1. LuYO2(O2) (P2_1/m, No. 11): HSE theoretical direct band gap 5.89 eV
2. Ti3O3N2 (Immm): HSE theoretical direct band gap 2.51 eV, ρ 3.79 g/cm3, energy relative to competing phases 194 meV per atom
3. ZnCN2 (I-42d, No. 122): HSE theoretical direct band gap 5.30 eV
4. Cs2SnTe3 (C2/m, No. 12): HSE06+D3 theoretical direct band gap 1.62 eV, ρ 4.83 g/cm3, energy relative to competing phases 24 meV per atom
5. La4O4Se3 (Amm2, No. 38): HSE theoretical direct band gap 2.44 eV, theoretical SOC-corrected band gap 2.39 eV, ρ 6.14 g/cm3, energy relative to competing phases -34 meV per atom [experimental value: band gap 1.89 eV (diffuse reflectance), band gap 1.9 eV (powder, diffuse reflectance), density 6.1 g/cm³ (single crystal, X-ray diffraction)]
6. ordered In0.5Ga0.5N (P-4, No. 81): HSE theoretical direct band gap 1.22 eV, theoretical SOC-corrected band gap 1.21 eV [experimental value: In0.5Ga0.5N (alloy, wurtzite, P63mc): band gap 1.75 eV (film, 295 K, optical absorption)]
7. Gd2Ru2O7 (Fd-3m, No. 227): HSE theoretical direct band gap 1.77 eV
8. Ca5Al6V4O24 (I4_122, No. 98): HSE theoretical direct band gap 3.43 eV, energy relative to competing phases 93 meV per atom
9. rhombohedral MoS2: HSE theoretical direct band gap 2.14 eV, theoretical SOC-corrected band gap 1.41 eV
10. TlDyS2 (R-3m, No. 166): HSE (remark: 4f levels left out) theoretical direct band gap 3.19 eV, theoretical SOC-corrected band gap 1.95 eV
11. Li2CaSiO4 (I-42m, No. 121): HSE theoretical direct band gap 7.80 eV
12. CaMgTe2 (R-3m): HSE theoretical direct band gap 3.17 eV, theoretical SOC-corrected band gap 2.09 eV
13. Sr3As2O6 (R-3m, No. 166): HSE theoretical direct band gap 4.57 eV, theoretical SOC-corrected band gap 4.36 eV
14. MnGaN2 (I-42d, No. 122): HSE theoretical direct band gap 0.51 eV
15. CaTe2O7 (Imma): HSE theoretical direct band gap 2.87 eV
16. TlGa5(OH)6F12 (P-1, No. 2): HSE theoretical direct band gap 4.23 eV, theoretical SOC-corrected band gap 4.07 eV
17. KGaOS (Cmcm, No. 63): HSE theoretical direct band gap 3.86 eV
18. Pb3TaF11 (Fmmm, No. 69): HSE theoretical direct band gap 5.48 eV
19. ScSiS3 (R-3, No. 148): r2SCAN+rVV10 theoretical direct band gap 1.52 eV
20. Ge3N4 (P31c, No. 159): HSE theoretical direct band gap 3.77 eV
21. Th2V2O9 (Cmce, No. 64): r2SCAN+U theoretical direct band gap 3.62 eV
22. LiCaYMg3N4 (Pc, No. 7): HSE theoretical direct band gap 3.36 eV
23. pyrochlore In2Ge2O7: HSEsol theoretical direct band gap 3.30 eV, theoretical SOC-corrected band gap 3.29 eV, ρ 7.20 g/cm3, energy relative to competing phases -2 meV per atom [experimental value: In2Ge2O7 (C2/m): band gap 4.43 eV]
24. Co3SeS (R3, No. 146): r²SCAN theoretical direct band gap 0.13 eV